Experiment gives ZrTiO4 (alloy, Pbcn) a formation enthalpy of -2024 kJ/mol (298 K, oxide-melt solution calorimetry). With PBEsol, we obtain for ZrTiO4 (C2/m) (remark: doubtful: it includes the strain energy of another functional's geometry) a ΔH_f of -3.3 eV atom⁻¹.
Calculations on Br2 Cl6 Li6 V1 (Fm-3m, No. 225) with PBE yield a max. atomic spin moment m_s of 2.537 μ_B.
With r2SCAN, we obtain for the (11-20) surface of In2PSb (R-3m) (6.0 Å film) (remark: doubtful: it includes the strain energy of another functional's geometry) a surface energy σ of 0.6 J/m^2.
With PBE, we obtain for the (110) rock-salt titanium mononitride surface (Fm-3m, No. 225) (d_slab = 9.0 Å) a surface energy σ of 2.6 J/m^2.
With LDA, we obtain for Al4 Bi3 La1 O12 (Im-3m, No. 229) (remark: doubtful: it includes the strain energy of another functional's geometry) a mixing energy relative to LaAlO3 and BiAlO3 in the Pm-3m structure of -2.708 meV atom⁻¹.
With WC, we obtain for the (001) Ba1 Hf1 La2 O6 surface (P21/c, No. 14) (d_slab = 4.4 Å) an E_vac − E_CBM of 0.8 eV.
In the lab, bulk SnO2 (tetragonal, P42/mnm) shows a band gap of 3.6 eV. Calculations on the (001) surface of rutile SnO2 (P42/mnm) (8.1 Å film) with HSE06@PBE yield a theoretical band gap of 1.9 eV.
Calculations on the (10-10) hafnium orthosilicate surface (P63mc, No. 186) (d_slab = 5.1 Å) with PBE yield a VBM depth below vacuum of 7.6 eV.
Calculations on a neutral H interstitial in Ge5Si3 (P3m1) (32-atom cell) with PBEsol yield a theoretical energy of the lowest unoccupied state relative to the highest occupied state of 0.000 eV.
With LDA, we obtain for a film with its surfaces parallel to the (0001) planes of technetium (thickness of about 9 Å, with substitution of the outermost Tc by W) a density of electronic states g(E) within roughly 0.2 eV on either side of the Fermi level of 1.159 states/eV per atom.
Calculations on copper substituting for gold (CuAu) (next to 6 Ga and 3 Zn) in Au1 Ga1 Zn1 (P31m, No. 157) (1/9 substitution) with optB88-vdW (remark: doubtful: it includes the strain energy of another functional's geometry) yield an energy of substitution of 0.4 eV.
Calculations on the (010) Si4 Ta1 Ti1 surface (Amm2, No. 38) (d_slab = 7.1 Å) with PET-OMat-S (machine-learned potential) yield a surface energy σ of 1.8 J/m^2.